Computed values

compound & space group & system & theory & remark & result & expt. \\
\hline
C2 Ga1 Nb3 & P6_3/mmc, no. 194 & - & r2SCAN & - & electrical resistivity of a square nanowire 8 nm wide at 300 K (r2SCAN, with any SOC correction) 82.7 μΩ-cm; Drude momentum relaxation time of electrons at 300 K in r2SCAN, with any spin-orbit coupling correction included 11.8 fs; ρph(77 K) from Ziman's formula (r2SCAN, with any SOC correction) 6.23 μΩ-cm; unscreened plasma frequency (r2SCAN, spin-orbit corrected where applicable) 2.55 eV; relative increase in electron-phonon resistivity with temperature at 300 K in r²SCAN (spin-orbit correction included, if any) 0.450 % per K; resistivity along the most resistive direction divided by that along the least resistive (r²SCAN, any spin-orbit correction included) 1.73 & - \\
MgSb2 & I4122 & (310) surface & r2SCAN & perhaps lowered by a distortion & surface energy γ 0.50 J m⁻² & - \\
roterbärite (BiCuPdSe3) & - & - & Slack's formula on r²SCAN's elastic constants & - & lattice thermal conductivity at 300 K from the Slack model 0.5 W/(m K) & - \\
Al2 W1 Zn1 & I4/mmm, no. 139 & - & r2SCAN & - & transport spin polarisation Pt (negative for minority spin) 0.00 %; minimum plasma energy ħω_p over all directions 2.21 eV; maximum directional plasma frequency ωp,max 2.40 eV; resistivity × mean free path (ρλ) 62.0 10⁻¹⁶ Ω m²; best-axis ρλ product 59.3 10⁻¹⁶ Ω m²; ρ × λ (worst-case axis) 68.0 10⁻¹⁶ Ω m² & - \\
Ba1 N1 & C2/m, no. 12 & - & isotropic Eliashberg theory in r²SCAN & - & superconducting critical temperature Tc from the isotropic Eliashberg equations 0.8 K & - \\
La1 Nb7 O12 & P2_1/c, no. 14 & - & r²SCAN+rVV10 & - & maximum acousto-optic figure of merit M2 for longitudinal waves 18.10 10⁻¹⁵ s³/kg; largest Brillouin scattering figure of merit n⁷p²/ρv 630.9 10⁻⁹ m² s/kg; pressure coefficient of the mean refractive index 5.13 10⁻³ per GPa; largest stress-optical coefficient 11.94 per TPa & - \\
(110)-oriented Mg4 N4 Ti1 surface & Cmcm, no. 63 & - & r2SCAN & - & ionization potential 3.55 eV & - \\
(015)-oriented Li5 S4 Y1 surface & Immm, no. 71 & - & r2SCAN & - & surface energy γ 0.45 J m⁻² & - \\
O9 Sr4 Ta2 & P-3c1, no. 165 & - & HSE06 & - & computed lowest direct bandgap 5.79 eV; density 6.21 g/cm³; energy above the convex hull of competing phases 34 meV/atom & - \\
CaGeO3 (calcium metagermanate) & C2/c, no. 15 & - & r2SCAN & - & lattice thermal conductivity along the most conductive direction at 300 K (BTE, r2SCAN) 6.43 W/(m K) & - \\
(102)-oriented Ti1 W7 surface & P4/mmm, no. 123 & - & r2SCAN & - & surface energy γ 3.67 J m⁻² & - \\
Sb3 Sc4 Se1 & Cmmm, no. 65 & - & r²SCAN+rVV10 & - & compression modulus 75 GPa & - \\
Ba2ThTiO6 & P4/mmm & - & r2SCAN & - & shear modulus of elasticity 74 GPa; Young's modulus E 188 GPa & - \\
Sc3 Si1 Te2 & C2/m, no. 12 & - & r2SCAN & - & density 4.84 g/cm³; energy above the convex hull of competing phases 3 meV/atom; cohesive energy Ec 4.75 eV atom⁻¹; density of states at the Fermi level 0.43 per eV per atom & - \\
Dy5 Ru2 Te2 & Cmce, no. 64 & - & r2SCAN & without scattering by electrons; metallic, and in good metals electrons carry most of the heat; the lattice part leaves out scattering by electrons, so may be too high & lattice thermal conductivity along the a axis at 300 K from the Boltzmann transport equation with r2SCAN 0.48 W/(m K); BTE-calculated b-direction phonon thermal conductivity κph at 300 K in r2SCAN 0.60 W/(m K); κL along c at 300 K (r2SCAN-BTE) 0.62 W/(m K); isotopically pure average lattice thermal conductivity at 300 K (r2SCAN, BTE) 0.57 W/(m K); lattice thermal conductivity along the most conductive direction at 300 K (BTE, r2SCAN) 0.62 W/(m K) & - \\
Mn3FeS6 & P1 & - & r2SCAN & - & compression modulus 66 GPa & - \\
chalcopyrite zinc germanium phosphide & I-42d, no. 122 & - & r²SCAN+rVV10 & - & density 4.21 g/cm³; energy above the convex hull of competing phases -46 meV/atom; cohesive energy Ec 3.49 eV atom⁻¹ & density 4.12 g/cm³ (single crystal) \\
Cd2 Cs2 S3 & C2/m, no. 12 & - & HSE06 & - & mean atomic volume 32.2 Å³ per atom & - \\
wolframite-type scandium tantalate & - & - & r²SCANh & - & computed Eg 5.59 eV & - \\
B6 Co12 Pr1 & R-3m, no. 166 & - & r²SCAN+DMFT at 600 K with a fixed double counting & - & resistivity change with the assumed scattering rate scaled by 0.1 56 % & - \\
AuScS2 & R-3m & (01-15) surface & r2SCAN & - & surface energy γ 0.55 J m⁻² & - \\
monoclinic zinc diarsenide & - & - & r2SCAN & - & mean atomic volume 23.3 Å³ per atom & volume 23.29 Å³/atom (diffraction) \\
ordered Hf2Cd0.5Zn0.5 & Cmmm, no. 65 & - & Meep, on r²SCAN & - & wire-grid polarizer extinction ratio at 248 nm 28.9 dB; pass-axis transmittance of the wire grid at 248 nm 45 % & - \\
Au2 Ca5 & C2/c, no. 15 & - & r²SCAN+rVV10 & - & reflectivity difference ΔR between polarisations at λ = 1550 nm 2 points & - \\